First-principles data

With rVV10, we obtain for Al₂Ti (Immm, #71) an average volume per atom of 16 Å³/atom. In the lab, Al2Ti (Cmmm) shows a volume of 16.09 Å³/atom (diffraction).

Calculations on AlN (at 2 GPa) with MEAM (force field) yield an average volume per atom of 10 Å³/atom. When AlN (P63mc) at ambient pressure is measured, the volume is 10.43 Å³/atom (diffraction).

With MACE-MPA-0 (machine-learned potential), we obtain for AgCuSn₂ (P3̄m1, #164) an average volume per atom of 22 Å³/atom.

Calculations on ZnTe with LAK yield an average volume per atom of 30 Å³/atom. As measured, it has a volume of 28.08 Å³/atom (diffraction).

Calculations on B1 SrTe (+1.2% biaxial strain in the (110) plane) with LDA yield an average volume per atom of 36 Å³/atom.

Calculations on YRh3Al (Pm-3m) with LDA yield an average volume per atom of 17 Å³/atom.

Calculations on Al2BP3 (P3m1) (-0.8% biaxial strain in the (0001) plane) with GGA-PBEsol yield an average volume per atom of 17 Å³/atom.

With Stillinger-Weber (force field), we obtain for wurtzite ZnS (P63mc) (+2.25% biaxial strain in the (0001) plane) an average volume per atom of 20 Å³/atom. As measured, unstrained ZnS (P63mc) has a volume of 19.81 Å³/atom (diffraction).